When LaNiBN (P4/nmm) is measured, the volume is 13.29 Å³/atom (diffraction). Calculations on LaNiBN (P4/nmm, No. 129) with r2SCAN yield a mean atomic volume of 13.0 A^3/atom.
When V4O7 (P-1) is measured, the volume is 9.82 Å³/atom (diffraction). Calculations on V4O7 (P-1) with HSEsol yield a mean atomic volume of 9.8 A^3/atom.